{"formula": "LaRh3Be", "sg": "Pm-3m", "xc": "DFT-r2SCAN", "density [g cm⁻³]": 9.45, "energy relative to the most stable decomposition products [meV atom⁻¹]": 151, "atomization energy per atom [eV atom⁻¹]": 5.35, "N(EF) [per eV per atom]": 0.88}
{"formula": "Al2O3: α-Al2O3 with 2 N added and 1 O removed, in charge state −2, structure 2a497b", "xc": "DFT-r2SCAN", "total energy change from the initial state [eV]": -2.14}
{"formula": "BaNiTeO6", "sg": "P312", "xc": "r2SCAN+rVV10", "density [g cm⁻³]": 5.47, "energy relative to the most stable decomposition products [meV atom⁻¹]": -40, "atomization energy per atom [eV atom⁻¹]": 4.66}
{"formula": "Ba4Bi3", "sg": "I-43d", "case": "(100)-oriented surface, alt. termination", "xc": "DFT-PBE", "E_surf [J/m²]": 0.5}
{"formula": "ScO(OH)", "sg": "Cmc21", "xc": "r2SCAN, of the electrons alone, at long wavelengths", "refractive index": 1.865, "n_max − n_min": 0.159}
{"formula": "Ni2Ga", "sg": "C2/m", "case": "(310)-oriented surface", "xc": "RPBE", "RPBE ΔE_ads(*H) [eV]": -0.60, "adsorption energy of CH3 calculated with the RPBE functional [eV]": 0.80, "ΔE_H* − ΔE_CH3* from RPBE [eV]": -1.40}
{"formula": "CsLiPt3Ga4", "sg": "P4/mmm", "case": "(001)-oriented surface, alt. termination", "xc": "DFT-PBE", "E_surf [J/m²]": 0.4}
{"formula": "SbOCl", "sg": "P4/nmm", "xc": "r2SCAN+rVV10", "atomic volume [Å³ per atom]": 18, "measured": "SbOCl (P21/c): volume 22.66 Å³/atom (diffraction)"}
{"formula": "10^17.1 cm⁻³ B-doped silicon grown at a temperature of 475 °C", "xc": "Our DFT code (r2SCAN)", "log₁₀(p/cm⁻³)": 17.08, "acceptor binding energy [eV]": 0.0274, "log₁₀ of the solubility C_sol in cm⁻³": 18.16, "supersaturation expressed as a chemical potential difference [eV]": -0.186}
{"formula": "Lu2S3", "sg": "Pnma", "case": "interstitial H", "xc": "r2SCAN, against HSE06's band edges", "deepest defect level measured from the nearest band edge [eV]": 0.33, "position of the defect's donor level below E_CBM [eV]": 0.33, "acceptor level of interstitial hydrogen above the valence-band maximum [eV]": 1.15}
{"formula": "Ba2ZnBr2Cl4", "sg": "P21", "xc": "r2SCAN+rVV10", "E_form [eV atom⁻¹]": -2.3}
{"formula": "baddeleyite-type NbON", "xc": "r2SCAN+D4", "magnetic moment per atom [μB per atom]": 0.0}
{"formula": "SiCl4", "xc": "Our DFT code (PBE-D3)", "lattice binding energy [kJ mol⁻¹]": 47.9, "density [g cm⁻³]": 1.95}
{"formula": "La2IrSi3", "sg": "P6/mmm", "xc": "DFT-r2SCAN", "density [g cm⁻³]": 7.06, "energy relative to the most stable decomposition products [meV atom⁻¹]": -48, "atomization energy per atom [eV atom⁻¹]": 5.82, "N(EF) [per eV per atom]": 0.33}
{"formula": "(110) GaAs substrate covered with 3 atomic planes of BeTe followed by Ti", "xc": "PBEsol line-up and work functions (HSE06 valence edge cancels)", "FLP factor S": 0.36}
{"formula": "Y2Co2I", "sg": "R-3m", "xc": "DFT-r2SCAN", "remark": "the magnetic order is undecided", "magnetic moment per atom [μB per atom]": 0.0}
{"formula": "PrNiP", "sg": "P63/mmc", "xc": "DFT-r2SCAN", "remark": "4f moments left out", "magnetic moment per atom [μB per atom]": 0.0}
{"formula": "LiGe2N3", "sg": "Cmc21", "xc": "DFT-r2SCAN", "density [g cm⁻³]": 4.88, "atomization energy per atom [eV atom⁻¹]": 4.33}
{"formula": "LaRh2Si2", "sg": "I4/mmm", "xc": "r2SCAN+rVV10", "atomic volume [Å³ per atom]": 17}
{"formula": "CsSb4O6Cl", "sg": "P6/mmm", "xc": "optB86b-vdW", "atomic volume [Å³ per atom]": 23}
{"formula": "okayamalite (Ca2SiB2O7)", "xc": "r2SCAN+rVV10", "calculated VBM–CBM gap [eV]": 6.6}
{"formula": "SnS (dopant: Tl, doping density: 10^18.5/cm³, growth: 300 °C at anion share 1)", "xc": "VASP (PBEsol with hybrid band edges)", "log₁₀(p/cm⁻³)": 18.57, "supersaturation expressed as a chemical potential difference [eV]": -0.362}
{"formula": "Be3ZnPo2Te2", "sg": "Pm", "case": "(100)-oriented surface", "xc": "band alignment in G0W0 (on r2SCAN's bands)", "ionization energy (G0W0) [eV]": 5.55, "G0W0 electron affinity of the most stable surface [eV]": 3.07}
{"formula": "Eu2Ni3Sb4", "sg": "P-4m2", "xc": "DFT-r2SCAN", "calculated VBM–CBM gap [eV]": 0.0}